Calculated properties

According to PET-OMat-S (machine-learned potential), a 2D sheet of TaMoSe2S2 has a heat of formation of -0.86 eV per atom. At the WC level, Ni2Pt2GeSi3 in Pm (on the lattice of Ir2Pt2GeSi3) shows a calculated bandgap energy of 0.00 eV. According to LDA+U, Ta3SbN4O4 in #8 (remark: doubtful) has a hole conductivity effective mass (directional harmonic mean) of 1.112 m₀. According to r2SCAN, L10 FeNi (P = 1.5 GPa) has a lattice constant a of 2.509 Å, a unit-cell parameter c of 3.521 Å, a mass density of 8.583 g/cm3, a mean nearest-neighbour distance of 2.499 Å and an average Ni-site bond length (12 nearest neighbors) of 2.502 Å. Experiment gives FeNi (P4/mmm) at ambient pressure a = 2.533, c = 3.582 Å (diffraction). Experiment gives FeNi (tetrataenite, P4/mmm) at ambient pressure a density of 8.275 g/cm³ (calculated from cell). According to PBE+U, NaCaMnF6 in #15 has a largest local spin magnetic moment μ_spin of 3.820 μB. At the BLYP level, Ruddlesden-Popper Sr2ZrO4 (-4.5% (001) biaxial strain) (remark: doubtful) shows an electron band mass of 0.51 m₀. According to r2SCAN, Sr2MgSn2O7 in #113 has a V/N of 16.6 Å^3/atom. At the r2SCAN level, ZrTi7N4 in Amm2 shows a heat of formation of -1.43 eV per atom. At the r2SCAN+rVV10 level, CuGaS2 (copper thiogallate) in #123 (-2.4% axial strain in the [001] direction) shows a lowest optical phonon frequency at Γ (imaginary shown as negative) of -38.88 1/cm. At the vdW-DF-cx level, In2GaAlO6 in #146 shows a calculated bandgap energy of 1.87 eV. According to MACE-MPA-0+D3(BJ) (machine-learned potential), YAlS3 in #155 has a heat of formation of -1.60 eV per atom. At the rev-vdW-DF2 level, PbZrO3 in P4mm (-1% biaxial strain in the (001) plane) shows an electron band mass of 0.32 m₀.